crystal	space group	system	method	computed band gap [eV]	measured
V2ZnN	P63/mmc, no. 194	on the lattice of Ti2ZnN	HSE12s	0.0	-
IrCuPt4	I422, no. 97	on the lattice of IrCuAl4	HSE06 hybrid DFT	0.0	-
Cu2FeBr4	I-42m	-	PBEsol+DMFT	1.7	-
La2GaAl	R3m, no. 160	-	HISS	0.0	-
NaScO2	R-3m, no. 166	at 12 GPa	PBEsol+SOC	0.0	-
CsCl-type FeSi	-	+2% biaxial strain in the (110) plane, other dimensions held	HSE06 hybrid DFT	0.0	unstrained FeSi (cubic B20, P213): band gap = 0.07 eV (single crystal, infrared reflectivity)
Ru2RhPt	P2/m, no. 10	-	DFT (PBEsol)	0.0	-
AgCuHgSnS4	I-4, no. 82	+0.5% biaxial strain in the (100) plane	B3LYP	1.0	-
Sr2GaGe	Amm2, no. 38	-	HSE06 hybrid DFT	0.0	-
TiRh4Zn2Al	P4/mmm	-	r2SCAN+D3(BJ)	0.0	-
CuIn3As2Se2	P-4m2, no. 115	-	N12-SX	0.4	-
Mg2HfZr3In6	I4mm, no. 107	-	WC	0.0	-
RbSrMgIn	F-43m, no. 216	on the lattice of BaSrMgIn	DFT-LDA	0.0	-
RhPt2Zn4	I4/mmm, no. 139	-	HSE06 hybrid DFT	0.0	-
InGaAlN3	Cm, no. 8	-	HSE06 hybrid DFT	2.5	-
Ga4P2BiSb	P-4m2, no. 115	-	HISS	0.7	-